Simulation summary

Formula  Space group  Case  Functional  Remark  Result  experiment
W3MoO12  Pmm2, orthorhombic  -0.8% (001) biaxial strain  HSE06 hybrid DFT  -  calculated energy gap 1.48 eV  -
Cd5MgS5Se  P3m1  -  HSE06@PBE  -  calculated energy gap 1.90 eV  -
Cd4HgS5  Imm2, orthorhombic  -  Stillinger-Weber (force field)  -  bulk modulus B_0 62 GPa  -
rhombohedral tetraaluminium tricarbide  R-3m, rhombohedral  -  GW (G0W0@PBE)  -  calculated minimum vertical band gap 2.830 eV  -
Mo5B2Si (T2)  -  P = 2.5 GPa  DFT (PBEsol)  -  atomic volume 12.3 Å^3/atom  Mo5B2Si (I4/mcm) at ambient pressure: volume = 12.47 Å³/atom (diffraction)
TaVMoO8  P1  P1 order with 80% unlike pairs  PBE0  doubtful: it includes the strain energy of another functional's geometry  energy relative to the Cm ordering 0.133 meV/atom  -
Zr3Mn3Bi2  R32  on the lattice of Zr3Mo3Bi2  r2SCAN meta-GGA  -  density of states within about 0.2 eV of the Fermi energy 0.867 states/eV per atom; spin polarization around the Fermi energy -3.88 %; maximum atom-resolved spin moment 3.571 μ_B  -
Nb (columbium)  -  -  r2SCAN meta-GGA  -  crystal density 8.574 g/cm^3; avg. NN distance r_NN 2.859 Å; unit cell dimension a 3.302 Å; average distance from the Nb site to its 8 nearest neighbors 2.859 Å  density = 8.57 g/cm³ (bc cubic, 293 K), a = 3.3 Å (bcc, 273 K)
CuAl2-type Ta2Ni  I4/mcm, tetragonal  -  DFT (PBE)  -  E_form -0.23 eV per atom  -
LiC6  P6/mmm, hexagonal  +1.5% (0001) biaxial strain  DFT (PBEsol)  without LO-TO splitting  highest Γ-point phonon frequency 1330 cm^-1  unstrained LiC6 (P6/mmm): highest zone-centre phonon = 1595 cm⁻¹ (Raman)
Hf3Si3N8  C2, monoclinic  -  DFT (PBEsol)  -  atomic volume 11.5 Å^3/atom  -
Ba2LaAu3O7  Pmmm, orthorhombic  -  MACE-MPA-0 (machine-learned potential)  -  softest optical mode frequency at q = 0 (negative if unstable) -176.0 cm^-1  -
4H-carborundum  P63mc, hexagonal  initial structure: P63mc  EDIP (force field)  -  atomic volume 10.4 Å^3/atom  SiC (R3m): volume = 10.36 Å³/atom (diffraction)
WMoS4  P-6m2, hexagonal  -  PET-MAD-S 1.6+D3(BJ) (machine-learned potential)  -  atomic volume 17.9 Å^3/atom  -
HfZrNbN3  P3m1, trigonal  under uniaxial strain of +1.5% in the [0001] direction  DFT (PBE)  -  density of states within about 0.2 eV of the Fermi energy 0.352 states/eV per atom; longitudinal stress in uniaxial tension (+) or compression (−) 4.531 GPa  -
MnFe2Pt2Pd7  Pmm2  -  PET-OMat-S (machine-learned potential)  -  atomic volume 14.8 Å^3/atom  -
TiWTa2  C2/m, monoclinic  C2/m configuration, 44% heteroatomic pairs  SCAN  -  calculated energy gap 0.00 eV  -
Ge2SSe  P4/mmm, tetragonal  -  PET-OMat-S (machine-learned potential)  -  atomic volume 21.5 Å^3/atom  -
PbSiAs2  R3m, rhombohedral  P = 3 GPa  DFT-LDA  doubtful: the cell's symmetry or starting geometry may have kept it from a lower structure  atomic volume 25.3 Å^3/atom  -
NaCaIn3P4  P-43m, cubic  -  PBE+D4  -  reciprocal of the direction-averaged inverse hole effective mass 0.223 m_0; G_H 17.95 GPa; Young's modulus E in the Hill approximation 48.18 GPa; c11 76.25 GPa; c12 38.19 GPa  -
YGaN2  R-3m  -  r2SCAN meta-GGA  without LO-TO splitting  highest Γ-point phonon frequency 605 cm^-1  -
WMo3S4Se4  P3m1  +2.4% biaxial strain in the (0001) plane  GFN1-xTB (tight binding)  doubtful: it relaxed to a cell whose proportions differ from the given one's by over 8%  atomic volume 19.4 Å^3/atom  -
WMo6C7  P-6m2  -0.8% biaxial strain in the (11-20) plane  DFT (PBEsol)  -  calculated energy gap 0.00 eV  -
PbSc2B2O7  R32, rhombohedral  uniaxial [0001] strain of +2%, laterally clamped  DFT (PBEsol)  -  calculated minimum vertical band gap 4.172 eV  -
CdZnSn4O10  Amm2, orthorhombic  -  vdW-DF-cx  doubtful: it includes the strain energy of another functional's geometry  E_form -1.54 eV per atom  -
AlBAs2  R3m, rhombohedral  under uniaxial strain of +3% in the [0001] direction  r2SCAN meta-GGA  -  strain energy 10.85 meV/atom; longitudinal stress in uniaxial tension (+) or compression (−) 6.279 GPa  -
PtBrCl  Cc, monoclinic  +1% (010) biaxial strain  HSE06@PBE  -  calculated energy gap 2.00 eV  -
NbTi2ReS8  P3m1, trigonal  constrained to the NbW2ReS8 lattice  PBE+D3(BJ)  doubtful  maximum atom-resolved spin moment 0.383 μ_B  -
SiGe  Imm2, orthorhombic  -  DFT (PBE)  -  E_form 0.02 eV per atom  -
Rb2Sn2O3  R-3m, rhombohedral  -0.5% (0001) biaxial strain  DFT (PBE)  -  strain energy 0.467 meV/atom; average in-plane stress (tensile positive) -0.469 GPa  -
B2 NiAl  Pm-3m  +1% biaxial strain in the (001) plane, other dimensions held  revPBE  -  density of states within about 0.2 eV of the Fermi energy 0.439 states/eV per atom; mean carrier speed at the Fermi energy 7.074 10⁵ m/s  -
Co3RuSi4  R3, rhombohedral  -  DFT (PBEsol)  -  calculated energy gap 0.00 eV  -